Co3C2Se2O10 (C2/m) was studied in DFT (r2SCAN), where its largest spin moment on one atom equals 2.650 μB.
Within HLE16, the (11-20) surface plane of CuGdO2 (R-3m) (7.2 Å thick film) is found to have a largest spin moment on one atom of 6.610 μB.
Within r2SCAN+D3(BJ), AlRuBa2O6 (R-3m) (remark: not the ground state) is found to have a largest spin moment on one atom of 1.703 μB.
A neutral hydrogen-site vacancy (site 4 of 4) in ZnN2H4Te (P2_1) (32 atoms per supercell) was studied in r2SCAN+rVV10 (remark: doubtful: differences from other cells or methods may come from unequal k-meshes, smearings or other settings), where its largest spin moment on one atom equals 0.267 μB.
Experiment gives Co0.75Mn0.25 (alloy, Fm-3m) an ordered moment of 0.6 μB (for Co, average moment). MnCo3 (R-3m) was studied in hybrid DFT (HSE06) (remark: doubtful: the result may owe much to the strain of another method's geometry), where its largest spin moment on one atom equals 3.651 μB.
Within DFT (r2SCAN), sodium at the barium position (site 2 of 2) in Sn2HfBa3O9 (P-3m1) (substituted fraction x = 1/9) is found to have a largest spin moment on one atom of 0.048 μB.
Within DFT-PBEsol, the (101) surface plane of U2O2Te (I4/mmm) (3.7 Å thick film) is found to have a largest spin moment on one atom of 1.980 μB.
Within DFT (r2SCAN), CuMg2As2O8 (P-1) is found to have a largest spin moment on one atom of 0.700 μB.
The (11-20) surface plane of MnKSbI6 (P312) (15.1 Å thick film) was studied in DFT (LDA), where its largest spin moment on one atom equals 4.726 μB.
NiTeO4 (Imma) was studied in r2SCAN+rVV10 (remark: not the ground state), where its largest spin moment on one atom equals 1.663 μB.
Within HSEsol, the (010) surface plane of VTiO4 (Imm2) (9.4 Å thick film) is found to have a largest spin moment on one atom of 0.936 μB.
The (110) surface of CuV2O6 (P-1) (12.8 Å film) was studied in EV93, where its largest spin moment on one atom equals 0.600 μB.
VZrO4 (C2/m) was studied in DFT-PBEsol, where its largest spin moment on one atom equals 0.749 μB.
Within DFT-PBEsol, a neutral tin-site vacancy in SnZnSiO5 (Amm2) (48 atoms per supercell) is found to have a largest spin moment on one atom of 0.449 μB.
FeSrO6I (P312) was studied in DFT (r2SCAN) (remark: not the ground state), where its largest spin moment on one atom equals 4.056 μB.
Within hybrid DFT (HSE06), the (101) surface of Cs2IrCl4Br2 (I4/mmm) (11.9 Å film) is found to have a largest spin moment on one atom of 0.675 μB.